ordered Zr0.5Ti0.5O2(100) slab (C2/m), thickness t = 18.2 Å | GGA-PBEsol | theoretical minimum direct band gap 3.355 eV; vs expt.: bulk Zr0.5Ti0.5O2 (alloy, Pbcn): band gap = 3.65 eV (diffuse reflectance at room temperature)
Ca1 O3 Se1(110) slab (Pnma), thickness t = 10.3 Å | GGA-PBE | theoretical minimum direct band gap 4.214 eV
β-Si3N4(0001) slab (P6_3/m), thickness t = 7.3 Å | PBE+D3 | theoretical minimum direct band gap 1.777 eV; vs expt.: bulk Si3N4 (c (cubic), Fd-3m): band gap = 4.8 eV
3R-WS2, 2D form, 2 layers thick | GGA-PBE | theoretical minimum direct band gap 1.783 eV; vs expt.: bulk WS2 (3R, R3m): smallest direct gap = 2.06 eV (77 K, A exciton transition energy, exciton binding not added)
alpha-quartz SiO2(0001) slab (P3_221), thickness t = 7.3 Å | LDA | theoretical minimum direct band gap 3.782 eV; vs expt.: bulk SiO2 (P42/mnm): optical gap = 8.75 eV (single crystal, 290 K, optical absorption threshold)
CuPt-ordered InP0.5As0.5(11-20) slab, thickness t = 8.5 Å | HSE | theoretical minimum direct band gap 1.766 eV
O2 Zr1(100) slab (P4_2/nmc), thickness t = 7.2 Å | r²SCAN | theoretical minimum direct band gap 4.022 eV; vs expt.: O2 Zr1 (tetragonal, P42/nmc): smallest direct gap = 5.87 eV (film, nanostructure, 5 nm layers in Al2O3 nanolaminate, Al2O3 absorption subtracted, optical transmission and reflection)
orthorhombic SnSe (Pnma), 2D form, 3 layers thick | r²SCAN | theoretical minimum direct band gap 1.413 eV; vs expt.: bulk SnSe (orthorhombic layered Pmcn, Pnma): smallest direct gap = 1.05 eV (300 K, polarised white-light reflection/transmission)
ordered Ga0.5Al0.5As(100) slab (Pmn2_1), thickness t = 8.1 Å | GGA-PBE | theoretical minimum direct band gap 1.747 eV
ordered Si0.5Ge0.5 (C2/c) | HSE06@PBE | theoretical minimum direct band gap 1.207 eV
O2 Ti1(001) slab (Pnma), thickness t = 9.1 Å | HSE | theoretical minimum direct band gap 4.092 eV; vs expt.: bulk O2 Ti1 (anatase, I41/amd): smallest direct gap = 3.98 eV (experiment quoted from earlier work)
Be1 Mg1 O2(11-20) slab (P3m1), thickness t = 10.5 Å | HSE06@PBE | theoretical minimum direct band gap 5.062 eV
Li3LaCSe (P3m1) | HSE06@PBE | theoretical minimum direct band gap 2.727 eV
Al1 As3 Ga2(11-20) slab (P3m1), thickness t = 4.0 Å | HSE06@PBE | theoretical minimum direct band gap 2.536 eV
Ga2AlSbAs2 (Imm2), (100) surface, 4.1 Å film | RPBE | theoretical minimum direct band gap 1.240 eV
Nb1 O5 V1(010) slab (Cm), thickness t = 5.6 Å | HSE | theoretical minimum direct band gap 3.348 eV
ordered Ga0.5In0.5As0.5Sb0.5(11-20) slab (R3m), thickness t = 4.3 Å | GGA-PBE | theoretical minimum direct band gap 1.534 eV
ordered Ga0.5Al0.5P0.75As0.25(010) slab (Cm), thickness t = 7.9 Å | r²SCAN | theoretical minimum direct band gap 1.865 eV
cubic AlN(110) slab (F-43m), thickness t = 12.4 Å | HSE | theoretical minimum direct band gap 4.289 eV; vs expt.: AlN (F-43m): smallest direct gap = 5.93 eV (film, spectroscopic ellipsometry)
O1 Sn1 (Pmn2_1) | r²SCAN+rVV10 | theoretical minimum direct band gap 2.360 eV; vs expt.: O1 Sn1 (P4/nmm): smallest direct gap = 2.27 eV
Li1 Sb1 Zn1(11-20) slab (P6_3mc), thickness t = 6.5 Å | HSE06@PBE | theoretical minimum direct band gap 1.212 eV
ordered Cd0.5Zn0.5S0.5Se0.5(11-20) slab (P3m1), thickness t = 8.2 Å | HSE | theoretical minimum direct band gap 2.781 eV; vs expt.: Cd0.5Zn0.5S0.5Se0.5 (wurtzite, P63mc): band gap = 2.45 eV (film, 300 K, optical transmission)
Bi1 Ge1 Sb1 Te4 (R3m) | HSE | theoretical minimum direct band gap 0.846 eV; vs expt.: Bi1 Ge1 Sb1 Te4 (trigonal, R-3m): band gap = 0.2 eV
Cl2 K1 Tl1(10-10) slab (P-3m1), thickness t = 7.5 Å | PBE+D4 | theoretical minimum direct band gap 3.756 eV
MgZn2SeTe2 (Imm2), (100) surface, 8.5 Å film | PBE0@PBE | theoretical minimum direct band gap 3.567 eV
Al1 Ga1 O3(0001) slab (R-3), thickness t = 13.4 Å | GGA-PBE | theoretical minimum direct band gap 3.579 eV; vs expt.: Al1 Ga1 O3 (alloy, R-3c): band gap = 6.45 eV (film, XPS energy-loss onset)
Bi1 Ge2 Sb1 Te5(010) slab (Cm), thickness t = 12.1 Å | HSE | theoretical minimum direct band gap 1.037 eV
RuCoNiCu (I-4m2), (100) surface, 3.6 Å film | LDA (remark: doubtful: the gap is so narrow that the bands may be crossed or inverted) | theoretical minimum direct band gap 0.090 eV
C1 Ge2 O2 (I-4m2) | HSE | theoretical minimum direct band gap 2.772 eV
B1 CaO(110) slab, thickness t = 8.6 Å | HSE06@PBE | theoretical minimum direct band gap 3.428 eV; vs expt.: bulk CaO (Fm-3m): smallest direct gap = 7.08 eV (assigned to Γ though others put the least direct gap at X, at an unstated temperature)
ordered Ga0.6Al0.4P0.4As0.6(100) slab (Imm2), thickness t = 4.0 Å | LDA | theoretical minimum direct band gap 1.879 eV
ordered In0.5Ga0.5Se (Pm), 2D form, 2 layers thick | PBE+D3(BJ) | theoretical minimum direct band gap 1.245 eV